When tetragonal Y5PtTe4 (I4/mmm, No. 139) is calculated with HSE06 hybrid DFT (remark: doubtful: it includes the strain energy of another functional's geometry), the E_form is -1.49 eV atom⁻¹.

When the hexagonal BaGa3(10-11) surface (P6_3/mmc, No. 194) (14.5-Å-thick slab) is calculated with HSE06 hybrid DFT (remark: doubtful: it includes the strain energy of another functional's geometry), the surface energy per unit area is 0.58 J/m^2.

When the trigonal SrBeSbH(11-20) surface (P3m1, No. 156) (8.4-Å-thick slab) is calculated with PET-OMat-S (machine-learned potential), the surface energy per unit area is 0.64 J/m^2.

We ran HSE06 hybrid DFT on monoclinic MnPd4Pt (C2/m, No. 12) (remark: not the ground state) and found that its E_form is -0.39 eV atom⁻¹.

We ran r2SCAN meta-GGA on a substitutional Ca impurity at the Mg site (13-fold site) in orthorhombic Mg2Si (Pnma, No. 62) (1 out of 32) and found that its substitution energy is -1.08 eV.

When tetragonal YSc2Pd3 (P4/mmm, No. 123) is calculated with r2SCAN+SOC (remark: doubtful: it includes the strain energy of another functional's geometry), the E_form is -0.91 eV atom⁻¹.

When triclinic K2AuI2Br3 (P1, No. 1) is calculated with DFT-LDA (remark: doubtful: it includes the strain energy of another functional's geometry), the E_form is -1.14 eV atom⁻¹.

When a substitutional Ge impurity at the P site in hexagonal Sr3Ca3As4P2 (P-62m, No. 189) (1 out of 6) is calculated with DSH, the maximum site-projected spin moment is 0.170 μ_B.

We ran optB88-vdW on a neutral Cu vacancy (site 1 of 2) in Cu3AlTe4 (I-42m) (32-atom cell) and found that its density of states within about 0.4 eV of the Fermi energy is 0.607 states/eV per atom.

When a neutral Hf-site vacancy (next to 4 Au, 6 Hf and 3 Zn) in orthorhombic Hf4AuZn3 (Pmm2, No. 25) (32-atom supercell) is calculated with DFT (PBEsol), the density of states within about 0.4 eV of the Fermi energy is 0.883 states/eV per atom.

When a (001) film of Ni3GeSi2 (thickness ≈ 8 Å, indexed as {101} in the underlying tetragonal cell, Pd substituted for the outermost Ni) is calculated with HSE06 hybrid DFT, the vacuum work function is 4.45 eV.

When a sheet of monoclinic ZrTi2Sn2S10 (C2/m, No. 12) (layer count 1) is calculated with HSE06+D3(BJ), the calculated energy band gap is 1.40 eV.

We ran SOGGA on the orthorhombic TaW3(010) surface (Immm, No. 71) (9.0-Å-thick slab) and found that its vacuum work function is 4.72 eV.

We ran r2SCAN meta-GGA on MgPb5Cu4In4 (C2/m) and found that its density of states within about 0.4 eV of the Fermi energy is 0.367 states/eV per atom.

We ran mBJ on Ba3SrMg2Si4O14 (Cm) and found that its electron effective mass m* is 0.56 m0.

We ran SevenNet-l3i5 (machine-learned potential) on orthorhombic Y2NiPdAs2 (Pmc2_1, No. 26) and found that its G_H is 35.06 GPa, its Young's modulus E in the Hill approximation is 94.06 GPa, its Γ-point frequency of the computational cell's topmost phonon branch is 242.3 cm^-1, its ν_VRH is 0.341, its polycrystalline P-wave velocity is 4.560 km s⁻¹ and its transverse wave speed c_T in a polycrystalline solid is 2.238 km s⁻¹.

We ran DFT (PBEsol) on the monoclinic MgBeSe2(010) surface (Cm, No. 8) (3.8-Å-thick slab) and found that its surface energy per unit area is 0.38 J/m^2.

We ran DFT-LDA on monoclinic PtNi5GeSi5 (Pm, No. 6) and found that its density of states within about 0.4 eV of the Fermi energy is 0.287 states/eV per atom.

When the (001) surface of Ti3Ni (Cmcm) (8.2 Å film) is calculated with HSE06 hybrid DFT, the vacuum work function is 3.80 eV.

We ran vdW-DF2 on a substitutional Pb impurity at the Ga site (6-fold site) in monoclinic Y3Cu2Ga9 (C2/m, No. 12) (1 out of 18) (remark: doubtful: it includes the strain energy of another functional's geometry) and found that its substitution energy is 0.74 eV.

We ran HSE06 hybrid DFT on monoclinic Cs2K2Na4Te3Se (Pm, No. 6) and found that its average volume per atom is 36.7 Å3/atom.

When monoclinic GaAlInN3 (Cc, No. 9) is calculated with HLE16, the E_onset (α = 10 μm⁻¹) is 3.400 eV, the optical reflectivity at a wavelength of 589 nm is 18.21 %, the real refractive index (589 nm) is 2.487, the k (589 nm) is 0.064, the real refractive index (193 nm) is 2.379 and the k (193 nm) is 1.033.

We ran DFT (PBEsol) on the (110) surface of CsLiSeO4 (F-43m) (14.4 Å film) and found that its EA is 3.02 eV.

We ran TPSS on a neutral Pt vacancy (site 4 of 4) in Mg2Pt9Ga (P4/mmm) (24-atom cell) and found that its density of states within about 0.4 eV of the Fermi energy is 0.696 states/eV per atom.

When In substituting for Ti in TiCr2 (Fd-3m) (1 in 8) is calculated with LAK (remark: doubtful: it includes the strain energy of another functional's geometry), the substitution energy is 1.25 eV.

We ran vdW-DF3-opt1 on a (101) film of Sr2Sb2Te (approximately 12 Å thick, indexed in the ordered unit cell, with Nb on the outermost Sb sites) and found that its vacuum work function is 3.01 eV.

We ran r2SCAN meta-GGA on monoclinic VNbO4 (C2/m, No. 12) and found that its maximum site-projected spin moment is 1.792 μ_B.

When a substitutional Zr impurity at the Co site (site 1 of 2) in C14 TaCo2 (1 out of 24) is calculated with PET-OMat-S (machine-learned potential), the substitution energy is 0.90 eV.

We ran DFT (PBEsol) on a substitutional Bi impurity at the S site (4-fold site) in orthorhombic Li5PS4Cl2 (Amm2, No. 38) (25% Bi-doped) (remark: doubtful) and found that its total spin moment per cell is 0.327 μ_B and its maximum site-projected spin moment is 0.081 μ_B.

We ran HSE03 on the D019 Ni3Sn(10-10) surface (13.6-Å-thick slab) and found that its density of states within about 0.2 eV of the Fermi energy is 0.490 states/eV per atom.

Measurements on undoped La2O3 (P-3m1) find a band gap of 5.5 eV (optical edge). When a substitutional Sr impurity at the La site (site 2 of 3) in rhombohedral La2O3 (R-3, No. 148) (1 out of 12) is calculated with HSE12s, the calculated largest spacing between adjacent energy levels near the Fermi level is 4.749 eV, the calculated ε(lowest unoccupied) − ε(highest occupied) is 0.000 eV, the total spin moment per cell is 1 μ_B and the maximum site-projected spin moment is 0.162 μ_B.

We ran r2SCAN meta-GGA on a substitutional Te impurity at the Se site (site 1 of 2) in monoclinic Cu3PSSe3 (Cm, No. 8) (1 out of 12) and found that its substitution energy is 0.52 eV.